Computed values

CdSnPAs [R3m] / PET-OMAD-S (machine-learned potential) (remark: without LO-TO splitting) / top zone-centre optical mode: 323 cm-1
PbSe$_{2}$ [I4/mcm], at 1.5 GPa / HSE12s / cell volume per atom: 26.3 Å³/atom
RuIrGa$_{2}$ [Fm$\bar{3}$m] / PET-OMAD-S (machine-learned potential) / isotropic shear modulus μ (Hill approximation): 92.98 GPa / VRH-averaged elastic modulus E: 243.9 GPa / c$_{11}$: 331.1 GPa / c$_{12}$: 158.2 GPa / c$_{44}$: 97.60 GPa / ν$_{H}$: 0.312
Ti$_{3}$GeTe$_{8}$ [P2] / r2SCAN+SOC (remark: doubtful: it includes the strain energy of another functional's geometry) / enthalpy of mixing ΔH$_{mix}$ from the Pbcn end members GeTe$_{2}$ and TiTe$_{2}$: 21.07 meV per atom
AlTaO4 [F-43m], on the lattice of AlVO4 / PBE0-1/3 / calculated direct gap E$_{g}$,dir: 8.092 eV
FeNi2Se4 [C2/m] / DFT (PBEsol) (remark: doubtful: it relaxed to a cell whose proportions differ from the given one's by over 8%; without LO-TO splitting) / top zone-centre optical mode: 242 cm-1
KRhS$_{2}$ [P$\bar{3}$m1] / DFT (PBEsol) (remark: without LO-TO splitting) / top zone-centre optical mode: 325 cm-1
YVS4 [P-1], at 3 GPa / PET-OMat-S+D3(BJ) (machine-learned potential) (remark: without LO-TO splitting) / top zone-centre optical mode: 542 cm-1
CoPdNi$_{4}$ [P3m1], +2.4% [11$\bar{2}$0] uniaxial strain, lateral dimensions fixed / hybrid DFT (HSE06) (remark: doubtful: the cell isn't fully relaxed) / magnetization M: 1.01 Bohr magnetons per atom
ScIn2N3 [Imm2] / DFT (r2SCAN) / calculated E$_{gap}$: 1.43 eV
ordered MoAs$_{0.5}$P$_{0.5}$ [Imm2] / DFT (PBEsol) / lowest optical phonon frequency at Γ (imaginary shown as negative): 132.4 cm-1 / total EPC strength λ: 0.477 / 300 K electron mean free path: 4.067 nm
CdO [I4/m], +1.2% uniaxial strain along [100] / hybrid DFT (HSE06) (remark: without LO-TO splitting) / top zone-centre optical mode: 560 cm-1 [lab value: unstrained CdO (rocksalt, Fm-3m): highest zone-centre phonon 262 cm⁻¹ (infrared measurements)]